Calculations on La2AsO2 (space group I4/mmm) with r2SCAN meta-GGA yield an atomic volume of 21 Å³/atom.
Calculations on nickel dioxide (space group R-3m) (starting from the R-3m structure) with PBE+D3(BJ) yield a calculated band gap Eg of 0.9 eV.
Calculations on W3TaGeSi7 (space group Cm) (uniaxial strain ∥ [010]: +3%) with DFT (PBE) yield an atomic volume of 14 Å³/atom.
With SevenNet-l3i5 (machine-learned potential), we obtain for SnInCuO4 (space group Pmc21) a formation energy of -1.3 eV per atom.
Calculations on MnCd2Te3 (space group Cm) with DFT (PBEsol) (remark: doubtful) yield a direction-averaged hole mass mh (harmonic mean) of 0.307 m_0.
With DFT (PBEsol), we obtain for a 2D form of SnHf2S5Se an ionization potential (IP) of 6.3 eV.
With r2SCAN+D3(BJ), we obtain for alpha-PbO2-type stannic oxide (space group Pbcn) a static relative permittivity of 12. Experiment gives SnO2 (cassiterite, P42/mnm) a static permittivity of 14 (natural mineral grains).
With DFT (PBEsol), we obtain for In3Sn (space group I4/mmm) an a of 4.640 angstrom, a c-axis length of 9.611 angstrom, a ρ of 7.433 g/cm^3 and an average nearest-neighbor distance of 3.281 angstrom.
Calculations on a sheet of SnGeS4 (+2% uniaxial strain in its plane, at right angles to a shortest lattice vector) with DFT (PBE) yield a strain energy Es of 3.055 meV atom⁻¹ and a uniaxial stress as force per unit width (positive for tension) of 1.390 N/m.
With GW (G0W0@PBE), we obtain for LuNbP2I2 (space group Pm) (+4.5% biaxial strain in the (100) plane) (remark: doubtful) a calculated lowest direct bandgap of 1.841 eV.
With LAK, we obtain for ZrHfMo4N6 (space group P-3m1) (-3% uniaxial strain along [0001]) a DOS near EF (about ±0.4 eV) of 0.336 states/eV per atom.
Calculations on KLuS2 (space group R-3m) with PBE+D3 yield a calculated band gap Eg of 2.3 eV. Experiment gives KLuS2 (R-3m) an optical gap of 4.03 eV (at room temperature, by photoluminescence excitation, on Eu-doped single-crystalline platelets).
Calculations on Mg2Ca2OF6 (space group Pmmn) (ε_biax = -1% in the (001) plane) with DFT (PBEsol) yield a strain energy Es of 1.638 meV atom⁻¹ and a direction-averaged in-plane stress σip (positive for tension) of -1.655 GPa.
With r2SCAN meta-GGA, we obtain for K2SeBr6 (space group Fm-3m) (at 1 GPa) an atomic volume of 30 Å³/atom. When K2SeBr6 (Fm-3m) at ambient pressure is measured, the volume is 30.91 Å³/atom (diffraction).
With r2SCAN meta-GGA, we obtain for zinc blende cadmium sulphide a direction-averaged hole mass mh (harmonic mean) of 0.350 m_0, a GH of 16.99 GPa, a polycrystalline Young's modulus (Hill) of 46.65 GPa, a c11 of 73.37 GPa and a c12 of 55.19 GPa. In experiments on CdS (hexagonal, P63mc), the shear modulus is 15 GPa (293 K, polycrystal average from single-crystal data) and the Young's modulus is 42 GPa (polycrystal, 293 K). In experiments on CdS (wurtzite, zincblende), the hole mass is 0.8 m_e (300 K).
Calculations on Zr3HfO8 (space group Pm-3m) with DFT (PBEsol) yield a formation energy of -3.5 eV per atom.
With DFT (PBEsol), we obtain for TaWMo2Si8 (space group Cmm2) (at 1.5 GPa) an atomic volume of 14 Å³/atom.
Calculations on rock salt lanthanum monoselenide (space group Fm-3m) with r2SCAN meta-GGA yield an atomic volume of 28 Å³/atom. In the lab, LaSe (Fm-3m) shows a volume of 27.82 Å³/atom (diffraction).
Calculations on InB2N3 (space group Cmc21) with SevenNet-l3i5 (machine-learned potential) yield a GH of 77.95 GPa, a polycrystalline Young's modulus (Hill) of 210.5 GPa, a Poisson's ratio νH in the Hill approximation of 0.350, a longitudinal acoustic velocity (polycrystalline average) of 7.597 km s⁻¹, a polycrystalline shear wave velocity of 3.647 km s⁻¹ and a θD^el of 599.9 K.
With DFT (PBEsol), we obtain for Bi4Mg4YbBa (space group C2/m) (remark: 4f levels left out) a direction-averaged hole mass mh (harmonic mean) of 0.072 m_0.
Calculations on antifluorite lithium telluride (under 2 GPa pressure) with RPBE yield an atomic volume of 22 Å³/atom. Experiment gives Li2Te (Fm-3m) at ambient pressure a volume of 22.93 Å³/atom (diffraction).
Calculations on PTO (space group Amm2) (in the PbZrO3 lattice) with DFT (PBE) yield an average nearest-neighbor distance of 1.975 angstrom and an average Ti-site bond length (6 nearest neighbors) of 2.131 angstrom.
With DFT (PBE), we obtain for Ti2CO (space group R-3m) a formation energy of -1.8 eV per atom.
With Stillinger-Weber (force field), we obtain for CdZnSSe (space group P3m1) an atomic volume of 24 Å³/atom.
With DFT (PBEsol), we obtain for copper(II) ferrite (space group Fd-3m) an atomic volume of 9 Å³/atom.
With r2SCAN meta-GGA, we obtain for Pt5Pd (space group P-6m2) (remark: doubtful: it includes the strain energy of another functional's geometry) a formation energy of 0.0 eV per atom.
With DFT (PBEsol), we obtain for antifluorite dimagnesium carbide a lowest q = 0 optical phonon frequency ν_opt (minus sign if imaginary) of 375.8 cm-1, a mean electronic dielectric constant ε∞ of 8.804, an orientationally averaged refractive index in the long-wavelength limit of 2.967 and a birefringence (ne − no) of 0.000.
Calculations on 2H-SiC (space group P63mc) (+2% biaxial strain in the (0001) plane, other dimensions held) with GFN1-xTB (tight binding) yield a strain energy Es of 13.99 meV atom⁻¹ and a direction-averaged in-plane stress σip (positive for tension) of 9.497 GPa.
With HSE06@PBE, we obtain for a 2D form of CaH2O2 (ε_biax = +0.75% in plane) a calculated band gap Eg of 5.4 eV.
With rigid-ion Morse (force field), we obtain for Zn5Mg3O8 (space group P3m1) an atomic volume of 12 Å³/atom.
With GW (G0W0@PBE), we obtain for Ga2PAs (space group P3m1) a calculated band gap Eg of 1.6 eV. In experiments on GaP0.5As0.5 (alloy, F-43m), the band gap is 2.05 eV.
Calculations on TiSc2SrO6 (space group R32) with r2SCAN meta-GGA (remark: doubtful: it includes the strain energy of another functional's geometry) yield a formation energy of -3.4 eV per atom.